Calculated properties

SiGe7 (Amm2) (-1% uniaxial strain along [010]) was studied in GFN1-xTB (tight binding) (remark: doubtful: the gap is so narrow that the bands may be crossed or inverted), where its calculated band gap E_g equals 0.11 eV.
Within AM05, ScInGa2O6 (R3) is found to have a calculated band gap E_g of 2.79 eV.
R8 Sn was studied in r²SCAN+SOC, where its calculated band gap E_g equals 0.00 eV. Experimentally, Sn (α, Fd-3m) has a band gap of 0.0 eV (0 K).
LuRu3B2 (P6/mmm) was studied in rSCAN, where its calculated band gap E_g equals 0.00 eV. In the lab, it shows a band gap of 0 eV (a metal, no gap).
Ru2NbN2 (R3m) was studied in GGA-PBE, where its calculated band gap E_g equals 0.00 eV.
zinc-blende CdTe (F-43m) was studied in HSEsol, where its calculated band gap E_g equals 1.32 eV. Experimentally, it has a band gap of 1.45 eV (cubic).
Within DFT-LDA, ordered Sc0.5In0.5N (R-3m) is found to have a calculated band gap E_g of 1.82 eV.
β-Si3N4 (P63/m) (P63 starting geometry) was studied in mBJ, where its calculated band gap E_g equals 5.71 eV. As measured, Si3N4 (amorphous) has a band gap of 5.0 eV (stoichiometric).
smithsonite (ZnCO3) (R-3c) was studied in PBE0@PBE, where its calculated band gap E_g equals 6.45 eV.
GeBi4Te7 (P-3m1) (+1.5% biaxial strain in the (0001) plane) was studied in HSE03 (remark: doubtful: the step to a band edge, which was taken from another method's bands, may not hold here), where its calculated band gap E_g equals 0.54 eV. As measured, unstrained GeBi4Te7 (P-3m1) has a band gap of 0.21 eV (powder, temperature dependence of resistivity in the intrinsic region).
Within AM05, Ga2GeSiO7 (Cm) is found to have a calculated band gap E_g of 2.52 eV.
Within PBE0@PBE, ordered Ge0.5Si0.5O2 (Cmmm) (-0.75% equibiaxial strain in (001)) is found to have a calculated band gap E_g of 5.38 eV.